## AgNbO3 (Fd-3m)
DFT-r2SCAN results
average volume per atom: 14.1 Å³ per atom
measured: AgNbO3 (Pbcm): volume 12.15 Å³/atom (292 K, diffraction)

## NbV2Mn4Ga (I4/mmm)
DFT-r2SCAN results
average volume per atom: 13.9 Å³ per atom

## CdNiRhO4 (Imma)
r2SCAN+U results
maximum on-site magnetic moment: 1.56 Bohr magnetons
magnetization: 0.14 T
magnitude of the spin polarisation of the Fermi-level density of states: 100 %
energy advantage of parallel spin alignment over the best alternative arrangement: 40 meV per magnetic atom

## BaIn2O4 (P21/m)
DFT-r2SCAN results
net spin moment: 0.00 μB per atom

## tetragonal AtCrTe (I4₁md)
DFT-HSE06 results
calculated minimum direct band gap: 1.06 eV

## monoclinic GaS₃Sr (C2)
DFT-r2SCAN results
E_form: -1.41 eV per atom

## monoclinic Co₄GeNb₅ (C2/m)
DFT-r2SCAN results
remark: the magnetic order is undecided
net spin moment: 0.91 μB per atom

## NbMn4Rh3 (P-6m2)
DFT-r2SCAN results
average volume per atom: 14.5 Å³ per atom

## LuO₃V perovskite
r2SCAN+U results
maximum on-site magnetic moment: 1.52 Bohr magnetons
magnetization: 0.43 T
energy advantage of parallel spin alignment over the best alternative arrangement: 5 meV per magnetic atom
measured: ordered moment 1.18 μB (distorted perovskite, for V, 4.2 K, neutron diffraction)

## orthorhombic B₈Co₂LiNb (Amm2)
DFT-r2SCAN results
E_form: -0.31 eV per atom

## hexagonal Fe₃GaSn₂ (P6/mmm)
DFT-r2SCAN results
D_calc: 7.66 g cm⁻³
energy above the convex hull of competing phases: 86 meV atom⁻¹
cohesive energy per atom: 3.89 eV per atom
electronic density of states at the Fermi level N(EF): 0.31 per eV per atom

## NiFe2O4 (Imma)
r2SCAN+U results
maximum on-site magnetic moment: 3.93 Bohr magnetons
magnetization: 0.00 T
energy advantage of parallel spin alignment over the best alternative arrangement: -191 meV per magnetic atom
measured: NiFe2O4 (inverse spinel, Fd-3m): ordered moment 4.86 μB (for Fe, tetrahedral A site, neutron diffraction); NiFe2O4 (spinel, Fd-3m): saturation magnetisation 0.34 T (293 K)